Calculated properties

When NbSiAs (P4/nmm) is measured, the band gap is 0 eV (PbFCl type, a metal, no gap). DFT (LDA) gives NbSiAs (P4/nmm) a computed bandgap of 0.00 eV.
PET-OMAD-S (machine-learned potential) gives WNbRh₃Al₇ (P312) a single-crystal elastic constant C44 of 59.22 GPa, a Poisson's ratio from the Hill-averaged bulk and shear moduli of 0.318, a polycrystalline longitudinal sound velocity of 5.716 km s⁻¹, a polycrystalline shear wave velocity of 2.951 km s⁻¹ and a Debye temperature (elastic) of 400.7 K.
DFT (r2SCAN) gives NbAg (Pmma) a near-Fermi-level density of states (DOS, window half-width ≈ 0.2 eV) of 0.580 states/eV per atom and a mean carrier speed at the Fermi energy of 4.738 10⁵ m/s.
When Si3N4 (P63/m) is measured, the volume is 10.40 Å³/atom (295 K, diffraction). PET-OMAD-S (machine-learned potential) gives β-Si₃N₄ (P6₃/m) (initial symmetry P63/m) a volume of 10.5 A^3/atom.
DFT (r2SCAN) gives NaZn₂Ta₃O₁₀ (P4/mmm) a volume of 13.9 A^3/atom.
PET-OMat-S (machine-learned potential) gives YReRh₂Si₂ (Cmmm) a compression modulus of 181 GPa.
hybrid DFT (HSE06) predicts that HfSnS₄ (Pc) has a computed bandgap of 0.89 eV.
DFT-PBEsol gives TaSi₃C₄ (P3m1) a near-Fermi-level density of states (DOS, window half-width ≈ 0.4 eV) of 0.156 states/eV per atom.
GW (G0W0 from PBE) gives tetragonal PbTiO₃ (P4mm) a computed bandgap of 3.53 eV.
PET-OMAD-S (machine-learned potential) predicts that Sn₄Ge₉Si₃ (P3m1) (uniaxial strain ε = -1.5% along [0001]) has a volume of 24.8 A^3/atom.
LDA (VWN) predicts that Hf₃C₂ (P6₃/mmc) (at 3 GPa) has a near-Fermi-level density of states (DOS, window half-width ≈ 0.2 eV) of 0.263 states/eV per atom.
DFT (r2SCAN) gives a two-dimensional crystal of GeSb₂STe₃ (-1.5% in-plane uniaxial strain perpendicular to the shortest lattice vector) (remark: doubtful: the k-points may have missed a band edge, or a crossing of bands) a hole effective mass (harmonic mean over directions) of 0.211 mₑ.
In the lab, HgS (F-43m) shows a C11 of 81.3 GPa (β, 300 K), a C12 of 62.2 GPa (cubic) and a C44 of 26.4 GPa (cubic). DFT-PBEsol predicts that β-HgS (F4̄3m) has a G_VRH of 15.29 GPa, a polycrystalline Young's modulus (Hill) of 42.29 GPa, a single-crystal elastic constant C11 of 70.46 GPa, a single-crystal elastic constant C12 of 54.82 GPa, a single-crystal elastic constant C44 of 23.90 GPa and a Poisson's ratio from the Hill-averaged bulk and shear moduli of 0.383.
r²SCAN+D3(BJ) predicts that Cs₂S (P4₂/mnm) has a computed smallest direct gap of 1.459 eV.
optB88-vdW gives Rh₂Se₃ (R3̄c) (at 1.5 GPa) (remark: doubtful) a near-Fermi-level density of states (DOS, window half-width ≈ 0.2 eV) of 0.207 states/eV per atom.
DFT-PBEsol gives FeZnB₈ (C2/m) a mean distance d_avg of the 12 nearest atoms from the Zn site of 2.243 Å.
WC gives cementite-type Cr₃C a near-Fermi-level density of states (DOS, window half-width ≈ 0.4 eV) of 0.823 states/eV per atom.
PET-OMat-S (machine-learned potential) gives AuInSSe (R3m) a volume of 21.4 A^3/atom.
DFT (r2SCAN) gives a two-dimensional crystal of SnSe (strained -2% along both in-plane axes) (remark: doubtful: it relaxed to a cell whose proportions differ from the given one's by over 8%) an ionization energy of 4.59 eV.
MACE-MPA-0 (machine-learned potential) gives CsICl₂ (R3̄m) (under +3% shear between [0001] and [11̄00]) a strain energy of 0.417 meV atom⁻¹ and a shear stress of 0.113 GPa.
DFT-PBE predicts that InGa₂N₃ (Cm) ((100) biaxial strain, ε = +2%) has an a-axis length of 12.13 Å, a b lattice parameter of 3.395 Å, a lattice constant c of 8.145 Å, a D_calc of 6.099 g/cm3, a mean NN distance of 2.015 Å and a smallest first-neighbour distance of nitrogen of 1.970 Å.
MACE-MPA-0+D3(BJ) (machine-learned potential) predicts that Sb2Te2S (R3m) (remark: without LO-TO splitting) has a top zone-centre optical mode of 221 cm-1.
WC predicts that PdAuSn₈ (C222) ((001) biaxial strain, ε = +0.75%) (remark: doubtful) has a near-Fermi-level density of states (DOS, window half-width ≈ 0.2 eV) of 0.424 states/eV per atom.
PBE+U gives TlCoVO₄ (Cm) a highest spin magnetic moment among all atomic sites of 2.710 μ_B.